Computed values

1. C4H8N2O4 [C2/m], at 8 GPa: HSE06+D3 calculated smallest direct gap 4.607 eV
2. orthorhombic SnAg2PbS4 [Imma, orthorhombic]: DFT-PBEsol formation energy -0.29 eV per atom
3. tetragonal CoTa8 [I4/mmm, tetragonal]: hybrid DFT (HSE06) atomic volume 17.1 A^3/atom
4. CrSi [P213], -1.5% biaxial strain in the (110) plane: DFT-PBEsol (remark: doubtful: the average over energy may be far from the value at the Fermi level itself, and can even change the other way) DOS near EF (about ±0.2 eV) 1.028 states/eV per atom
5. trigonal SnAl2MgO6 [P-3m1, trigonal], at 4.5 GPa: r²SCAN+D3(BJ) optical transition energy (median) 10.86 eV
6. RbAlSe2O8 [P-3m1], at 12 GPa: TASK (remark: doubtful) mh* (harmonic average over directions) 4.143 m₀
7. monoclinic Al4SSe5 [C2/m, monoclinic]: DFT (r2SCAN) calculated smallest direct gap 1.048 eV
8. orthorhombic MgHg3S4 [Amm2, orthorhombic]: PET-OMAD-S (machine-learned potential) lowest Γ-point phonon frequency excluding acoustic modes (imaginary reported as negative) 16.89 cm⁻¹
9. orthorhombic Ag3FeF7 [Cmmm, orthorhombic], +5.4% shear strain between [100] and [001]: hybrid DFT (HSE06) largest atomic spin magnetic moment 4.353 Bohr magnetons
10. orthorhombic CaLaGeSn [Amm2, orthorhombic]: AM05 (remark: doubtful: it includes the strain energy of another functional's geometry) formation energy -0.71 eV per atom
11. monoclinic AlIrCa2O6 [C2/m, monoclinic]: DFT (r2SCAN) net magnetic moment μ 0.20 μB/atom
12. tetragonal PtCr2WC [P4/mmm, tetragonal]: PBEsol+SOC net magnetic moment μ 0.00 μB/atom
13. cubic BiDyBa2O6 [Fm-3m, cubic], at 2 GPa: DFT-PBEsol atomic volume 15.6 A^3/atom [measured: BiDyBa2O6 (Fm-3m) at ambient pressure: volume 15.81 Å³/atom (diffraction)]
14. double perovskite NbLaCa2O6: DFT-PBEsol atomic volume 13.7 A^3/atom
15. La2MnZnAs2O2 [P-4m2]: DFT-PBEsol atomic volume 18.2 A^3/atom
16. orthorhombic TiHf2SiO8 [Cmm2, orthorhombic], -3% biaxial strain in the (001) plane: SevenNet-0 (machine-learned potential) strain energy 22.15 meV atom⁻¹, average in-plane normal stress (+ tensile, − compressive) -11.12 GPa
17. Tl3WO3F3 [R3], at 4 GPa: hybrid DFT (HSE06) atomic volume 17.4 A^3/atom
18. triclinic AgMg3Ca4Sr4 [P1, triclinic], at 4 GPa: DFT (r2SCAN) (remark: doubtful: the cells may differ in a second way, such as a distortion that only some of them made, so their differences needn't come from the stated change) atomic volume 32.8 A^3/atom
19. tetragonal HgNiPtTi [I-4m2, tetragonal]: WC atomic volume 14.9 A^3/atom
20. tetragonal ZrCo2Si2 [I4/mmm, tetragonal]: HSEsol calculated bandgap energy 0.00 eV
21. rhombohedral Al4RuNi2 [R3m, rhombohedral]: DFT-PBEsol DOS near EF (about ±0.2 eV) 0.689 states/eV per atom
22. BaZnPb2 [I4/mmm], +1.5% uniaxial strain along [110]: DFT-PBEsol DOS near EF (about ±0.2 eV) 0.478 states/eV per atom, strain energy 0.827 meV atom⁻¹, uniaxial normal stress (compression negative) 0.645 GPa
23. tetragonal Cu3NiPt4 [P4/mmm, tetragonal], +3% uniaxial strain along [100]: hybrid DFT (HSE06) net magnetic moment μ 0.21 μB/atom
24. CuAl2O4 [Fd-3m], +0.5% uniaxial strain along [111]: hybrid DFT (HSE06) net magnetic moment μ 0.14 μB/atom
25. monoclinic Nb3TaAs2N2 [Cm, monoclinic], at 1.5 GPa: DFT (r2SCAN) atomic volume 14.0 A^3/atom
26. monoclinic C14H10N4S4 [C2/m, monoclinic], -3.6% uniaxial strain along [001]: DFT (LDA) calculated bandgap energy 0.00 eV
27. cubic Ga4HfSc [F-43m, cubic], on the lattice of ScHfAl4: DFT (r2SCAN) reflectivity R(λ = 589 nm) 62.09 %, index of refraction at 589 nm 4.607, extinction coefficient κ (λ = 589 nm) 4.143, index of refraction at 193 nm 0.951, extinction coefficient κ (λ = 193 nm) 2.658
28. Ba2SrFeO6 [Fm-3m]: PBEsol+DMFT maximum long-time d-shell magnetic moment in the paramagnetic phase 2.694 Bohr magnetons, highest instantaneous on-site magnetic moment of the d electrons 2.985 Bohr magnetons
29. rhombohedral Zn5HgS4Te2 [R3, rhombohedral]: vdW-DF-cx mh* (harmonic average over directions) 0.306 m₀
30. ZnNi5 [Cmmm], +3% uniaxial strain along [100]: DFT (r2SCAN) DOS near EF (about ±0.2 eV) 0.964 states/eV per atom, degree of spin polarisation around EF -61.48 %, largest atomic spin magnetic moment 0.567 Bohr magnetons
31. rhombohedral Cu2Pt3 [R-3m, rhombohedral]: PET-OMAD-S (machine-learned potential) Voigt–Reuss–Hill shear modulus 68.24 GPa, VRH Young's modulus 185.5 GPa, C11 373.7 GPa, C12 171.3 GPa, C13 144.4 GPa, C33 317.2 GPa
32. cubic TiZr3O8 [P-43m, cubic], +2.4% biaxial strain in the (001) plane, other dimensions held: DFT (r2SCAN) (remark: doubtful) mh* (harmonic average over directions) 2.944 m₀